formula & symmetry & system & theory & remark & result & experiment \\
\hline
SiSnO4 & No. 115 & - & GGA-PBEsol & - & heat of formation -1.85 eV atom⁻¹ & - \\
MnP-type iron monophosphide & No. 62 & under biaxial strain of +3% in the (010) plane, other dimensions fixed & GGA-PBEsol & - & magnetic moment per atom 0.00 μB per atom & - \\
NaHF2 (sodium hydrogen fluoride) & No. 166 & - & HSE06@PBE & - & calculated Eg (direct) 8.991 eV & - \\
IrPd2NiSi2 & No. 156 & - & PET-OMat-S (machine-learned potential) & - & elastic stiffness constant C44 60.55 GPa; Poisson's ratio νH in the Hill approximation 0.366; polycrystalline longitudinal elastic wave velocity vl 4.559 km/s; transverse elastic wave velocity in the polycrystal 2.093 km/s; Debye temperature from elastic constants 288.9 K & - \\
MoFe2B4 & No. 71 & - & LAK & doubtful: the run may have ended in a false, metastable or unconverged electronic or spin state & density of electronic states g(E) within roughly 0.2 eV on either side of the Fermi level 0.515 states/eV per atom; degree of spin polarisation around EF -13.78 %; largest local spin magnetic moment μ_spin 1.905 μ_B & - \\
Ag2Cd & No. 139 & - & GGA-PBEsol & doubtful & mean distance to the closest neighbouring atom 2.834 Å & - \\
BiSbSe3 & No. 160 & - & PBE+D3(BJ) & - & lowest optical-branch frequency at the BZ center (negative for an imaginary mode) 48.44 cm-1 & - \\
Ge2SiC & No. 8 & +1.5% strain applied along the [001] axis & GGA-PBEsol & - & calculated electronic band gap 0.00 eV & - \\
Nb2Ru4CuAl3 & No. 38 & -1.6% biaxial strain parallel to (010) & GGA-PBEsol & - & density of electronic states g(E) within roughly 0.2 eV on either side of the Fermi level 0.554 states/eV per atom; strain energy per atom 8.475 meV per atom; mean in-plane stress (negative in compression) -6.011 GPa & - \\
tetragonal PbTiO3 & P4mm & at 8 GPa & r²SCAN & - & average volume per atom 11.9 Å³/atom & PbTiO3 (P4mm) at ambient pressure: volume = 12.66 Å³/atom (90 K, diffraction) \\
Nb2O5 (niobia) & No. 10 & -1% strain applied along the [010] axis & HSE06@PBE & - & calculated electronic band gap 3.64 eV & unstrained Nb2O5 (monoclinic, P2/m): band gap = 3.1 eV (powder, diffuse reflectance spectroscopy) \\
SnSi3 & Pmma & +4.5% uniaxial strain along [010] & GGA-PBE & doubtful: the k-mesh, or the interpolation on it, may be too coarse & density of electronic states g(E) within roughly 0.2 eV on either side of the Fermi level 0.162 states/eV per atom & - \\
InSe & - & sheet & HSE06@PBE & - & calculated Eg (direct) 2.873 eV & - \\
HfSnS2Se2 & - & 2D slab, uniaxial strain of +2% in the sheet plane, transverse to the shortest primitive vector & GGA-PBEsol & - & strain energy per atom 2.779 meV per atom; uniaxial stress (tension positive) 1.139 N/m & - \\
Zn2SSe & No. 156 & +2% biaxial strain parallel to (0001) & HSE06 & - & calculated electronic band gap 2.50 eV & - \\
MgZn2Se3 & Imm2 & +1.5% uniaxial strain along [001] & GGA-PBEsol & - & calculated electronic band gap 1.58 eV & - \\
RbBi & No. 123 & - & GGA-PBE & - & density of electronic states g(E) within roughly 0.2 eV on either side of the Fermi level 0.393 states/eV per atom; mean Fermi speed 9.686 10⁵ m/s & - \\
HfTi4N5 & Immm & at 12 GPa & RPBE & - & density of electronic states g(E) within roughly 0.2 eV on either side of the Fermi level 0.389 states/eV per atom & - \\
Ba2PrSbO6 & No. 225 & under biaxial strain of +2.4% in the (110) plane, other dimensions fixed & GGA-PBEsol & - & magnetic moment per atom 0.20 μB per atom & - \\
Ni4AgCuSn2 & No. 166 & +2.25% [0001] uniaxial strain, lateral dimensions fixed & PET-OMat-S (machine-learned potential) & - & strain energy per atom 4.524 meV per atom; σ (uniaxial, tension positive) 4.344 GPa & - \\
Ga3AlP4 & P3m1 & +2% uniaxial strain along [0001], other dimensions held & GGA-PBEsol & - & mean distance to the closest neighbouring atom 2.366 Å; minimum first-shell distance around P 2.364 Å; longest P bond length in the first coordination shell 2.408 Å & - \\
KNaZn2F6 & No. 225 & - & revPBE+D3(BJ) & doubtful & orientationally averaged effective hole mass (harmonic average) 1.142 mₑ & - \\
GaAlSb2 & No. 160 & - & GGA-PBEsol & - & elastic stiffness constant C44 25.92 GPa; Poisson's ratio νH in the Hill approximation 0.254; Vickers hardness predicted by an empirical model 4.416 GPa; polycrystalline longitudinal elastic wave velocity vl 4.325 km/s; transverse elastic wave velocity in the polycrystal 2.484 km/s; Debye temperature from elastic constants 264.9 K & Al0.5Ga0.5Sb (alloy, F-43m): Knoop hardness = 335 kgf/mm² (polycrystal) \\
LiFe2ZnAs2 & No. 51 & -1% biaxial strain parallel to (001) & PET-OMAD-S (machine-learned potential) & - & average volume per atom 13.6 Å³/atom & - \\